First-principles data

Within PET-OMAD-S (machine-learned potential), MgTiZr2C (space group #123) is found to have a bulk modulus of 118 GPa.

Within PBEsol, CuGaO2 (space group C2/m) is found to have a bulk modulus of 167 GPa. Measurements on CuGaO2 (delafossite, R-3m) find a bulk modulus of 202 GPa (powder).

Within PBEsol, HfNbC2 (space group #59) is found to have a bulk modulus of 285 GPa.

CaSe3 (space group #7) was studied in r2SCAN, where its bulk modulus equals 36 GPa.